DFT results

HfMo2Mn in P4/nmm by r2SCAN -> largest atomic moment 3.93 μB, magnetisation 0.00 T, size of the spin polarisation at Fermi level 0.00 %
LiLa₃Rh₈ in R3m by r2SCAN -> bulk modulus 140 GPa
CdGe₂VO₆ in R3 by r2SCAN+U -> energy of formation -1.86 eV per atom
YTiGe in Pnma by PBEsol -> volume 20.3 Å³ per atom [experiment: YTiGe (P4/nmm): volume 20.85 Å³/atom (diffraction)]
Ba₃NiTe₄ in I-4m2 by r2SCAN -> density 5.43 g/cm³, energy above competing phases 45 meV/atom, cohesive energy 4.08 eV/atom, states at Fermi level 0.16 per eV per atom
MnIrBe2 in Fm-3m, (331) surface by r2SCAN -> surface energy 2.39 J/m²
CuNiRu₂O₆ in R3 by r2SCAN+U -> net moment 0.30 μB per atom
Mg₃O₂ in P-3m1 by r2SCAN -> energy of formation -2.21 eV per atom
BaGeTeO₆ in P312 by r2SCAN -> energy of formation -1.96 eV per atom
VMo₂N₄ in Pm by r2SCAN -> energy of formation -0.77 eV per atom
CuIn2AsSe2 in I-4m2 by HSE06 with spin-orbit coupling -> calculated band gap 0.44 eV
Ba₂IrO₅ in Pnma by HSE06 -> calculated least direct gap 2.08 eV
CrP₂O₆ in I4/mmm by r2SCAN+U+rVV10 -> calculated band gap 3.77 eV
RbBC₈ in Ama2 by HSE06 -> calculated least direct gap 0.19 eV
Na4Li2Co2O5 in P42/mnm by r2SCAN+U -> density 2.89 g/cm³, energy above competing phases 151 meV/atom
SrW₄Ge in Pmma by r2SCAN -> volume 20.3 Å³ per atom